{"compound": "Sb2Te2S", "space_group": "R-3m", "method": "DFT-HSE06", "computed energy band gap [eV]": 0.46}
{"compound": "LiScS2", "space_group": "R-3m", "method": "DFT-HSE06", "computed energy band gap [eV]": 2.52}
{"compound": "triclinic Sc2Ge2O7", "space_group": "P-1, No. 2", "method": "DFT-r2SCAN", "computed energy band gap [eV]": 4.41}
{"compound": "Sc15In16AsO48", "space_group": "R3", "method": "r2SCANh", "computed energy band gap [eV]": 3.22}
{"compound": "rhombohedral Zn5Se4S", "space_group": "R3m, No. 160", "method": "DFT-HSE06", "computed energy band gap [eV]": 2.51, "lab value": "ZnS0.2Se0.8 (P63mc): band gap = 2.84 eV (nanostructure, UV-vis absorption edge)"}
{"compound": "MnAl2Ge", "space_group": "Cmcm", "method": "DFT-r2SCAN", "computed energy band gap [eV]": 0.00}
{"compound": "SrAg7Au8F32", "space_group": "I422", "method": "PBE0", "computed energy band gap [eV]": 0.00}
{"compound": "orthorhombic Ba8Sr2Au3IrO16", "space_group": "Pmm2, No. 25", "method": "DFT-HSE06", "computed energy band gap [eV]": 2.00}
{"compound": "TaV2C", "space_group": "C2221", "method": "DFT-r2SCAN", "computed energy band gap [eV]": 0.00}
{"compound": "tetragonal Ba3OTe2", "space_group": "P4/nmm, No. 129", "method": "r2SCAN+rVV10", "computed energy band gap [eV]": 0.76}
{"compound": "tetragonal GaBF4", "space_group": "I-42m, No. 121", "method": "r2SCAN+rVV10", "computed energy band gap [eV]": 5.10}
{"compound": "La4Ru", "space_group": "Pbcm", "method": "DFT-r2SCAN", "computed energy band gap [eV]": 0.00}